Computed values

| Compound | Space group | System | Method | Remark | Result | lab value |
|---|---|---|---|---|---|---|
| MgPbF<sub>6</sub> | #148 | - | DFT-r2SCAN | - | lowest optical phonon frequency at Γ (imaginary shown as negative) 123.3 cm^-1 | - |
| Cu3Au-type Pt<sub>3</sub>Sn | - | - | DFT (LDA) | - | electronic density of states near the Fermi level (within about 0.4 eV) 0.328 states/eV per atom | - |
| Ga2AlNP2 | I-4m2 | -3.6% biaxial strain in the (001) plane, other dimensions held | SCAN0 | - | calculated minimum direct energy gap 2.299 eV | - |
| SrClBr | #129 | - | PET-OMAD-S (machine-learned potential) | - | volume 29.9 A^3/atom | - |
| Ca<sub>2</sub>ZnNiRu | #8 | - | DFT (LDA) | doubtful: it includes the strain energy of another functional's geometry | mixing energy relative to Ca<sub>2</sub>ZnNi<sub>2</sub> and Ca<sub>2</sub>ZnRu<sub>2</sub> in the Immm structure 56.32 meV/atom | - |
| wurtzite cadmium(II) telluride | - | - | SevenNet-l3i5 (machine-learned potential) | - | volume 36.4 A^3/atom | CdTe (F-43m): volume 34.01 Å³/atom (diffraction) |
| AlInGaBSb<sub>3</sub>As | #6 | - | DFT-PBEsol | - | electronic density of states near the Fermi level (within about 0.4 eV) 0.109 states/eV per atom; max. Γ phonon freq. (computed cell) 516.8 cm^-1; mixing energy relative to AlInGaBAs<sub>4</sub> and AlInGaBSb<sub>4</sub> in the Pm structure 46.01 meV/atom | - |
| Hf<sub>3</sub>TaN<sub>4</sub> | #25 | uniaxial strain ε = +2.25% along [100] | DFT-r2SCAN | - | volume 11.5 A^3/atom | - |
| WRu<sub>2</sub>Ni | #123 | uniaxial strain ε = +2% along [001] | DFT-r2SCAN | - | unit-cell parameter a 3.792 Å; unit-cell edge length c 3.716 Å; density ρ 13.82 g/cm3; average nearest-neighbor distance 2.655 Å; shortest Ru nearest-neighbour distance 2.655 Å; longest Ru–X distance (X = first-shell neighbor) 2.682 Å | - |
| HfNbSi2CGe3 | Cm | - | DFT-PBEsol | - | electronic density of states near the Fermi level (within about 0.2 eV) 0.388 states/eV per atom | - |
| TiMoRu<sub>3</sub>Ir<sub>3</sub> | #99 | - | DFT-PBEsol | - | room-temperature resistivity 17.4 μΩ·cm | - |
| Hf<sub>2</sub>TiV<sub>6</sub>Mn<sub>3</sub> | #71 | - | PET-OMat-S (machine-learned potential) | - | formation energy from the elements -0.10 eV atom⁻¹ | - |